DFT results

## orthorhombic PbBr₂
PBE0 results
calculated minimum direct band gap: 4.79 eV
experiment: band gap = 4.23 eV (from exciton spectrum)

## Pb2NbO2(SeO3)2Cl [P21]
HSE results
atomic volume: 17.3 Å³ per atom
experiment: volume = 16.40 Å³/atom (293 K, diffraction)

## rhombohedral Be₂SiO₄ [R3̄], structure relaxed at the r²SCAN level
RPA results
formation energy from the elements: -3.08 eV/atom
experiment: formation enthalpy = -2149.3 kJ/mol (298.15 K)

## tetragonal Na₂MnGe₂Se₆ [I4/mcm]
r2SCAN+rVV10 results
Mn spin moment: 4.29 μ_B

## L12 FeNi₃
optB88-vdW results
formation energy from the elements: -0.09 eV/atom

## hexagonal IrSi₃ [P6₃mc]
PBE0 results
unit-cell edge length a: 4.716 angstrom
c lattice constant: 6.314 angstrom
experiment: a = 4.354, c = 6.628 Å (hexagonal)

## Cu2O(SO4) [C2/m]
PBE0 results
atomic volume: 12.2 Å³ per atom
experiment: volume = 11.94 Å³/atom (diffraction)

## BaSi2O5 [Pnma]
r2SCAN0 results
εs: 7.4
experiment: static permittivity = 6.7 (polycrystal, 92% dense, Hakki-Coleman resonator)

## cubic perovskite KMgF₃
vdW-DF3-opt2 results
c33: 140 GPa
c44: 47.3 GPa
c66: 47.3 GPa
experiment: C44 = 49.83 GPa

## orthorhombic K₄Nb₆O₁₇ [Pna2₁], structure relaxed at the r²SCAN level
G0W0 from r2SCAN results
calculated minimum direct band gap: 4.73 eV
experiment: band gap = 3.4 eV (layered structure)

## inverse spinel NiFe₂O₄ [Imma]
PBE0 results
total magnetic moment per atom: 0.29 μB/atom
experiment: NiFe2O4 (inverse spinel, Fd-3m): saturation moment per atom = 0.329 μB (extrapolated to 0 K)

## β-MnS [F-43m]
revTPSS results
formation energy from the elements: -0.60 eV/atom
experiment: formation enthalpy = -47.6 kcal/mol (β, sphalerite, 298 K)